Computed values

| Crystal | Space group | Case | Method | Result | expt. |
|---|---|---|---|---|---|
| hexagonal rubidium vanadium chloride (RbVCl3) | No. 194 | +1.5% (0001) biaxial strain | DFT-PBEsol | net magnetic moment μ 0.60 μB per atom | - |
| trigonal magnesium cadmium nickel oxide (MgCd2NiO4) | No. 156 | - | DFT-r2SCAN | formation energy per atom -1.45 eV/atom | - |
| orthorhombic sulphuric acid | No. 19 | - | r2SCAN+D3(BJ) | electron effective mass m* 0.55 m₀ | - |
| Cr3Mn3Ge2 | P-6m2 | - | DFT-PBE | mean atomic volume 12.2 Å³ per atom | - |
| half-Heusler FeTaSb | - | - | DFT-PBEsol | calculated Eg 0.86 eV | band gap 0.53 eV (room-temperature FTIR reflectance) |
| tetragonal tin lead sulfide (SnPbS4) | No. 82 | - | PET-OMAD-S (machine-learned potential) | lowest optical phonon frequency at Γ (imaginary shown as negative) 49.39 cm⁻¹ | - |
| rhombohedral indium gallium oxide (InGa3O6) | No. 146 | ε_[0001] = -0.75%, uniaxial | DFT-PBEsol | lattice constant a 5.140 Å; c-axis length 13.58 Å; theoretical density 6.735 g/cm³; avg. NN distance rNN 1.955 Å; shortest bond length from In to its first coordination sphere 2.080 Å; longest In–neighbour distance in the first coordination sphere 2.260 Å | - |
| rhombohedral lead cadmium sulfide (PbCdS2) | No. 166 | - | AM05 | formation energy per atom -0.46 eV/atom | - |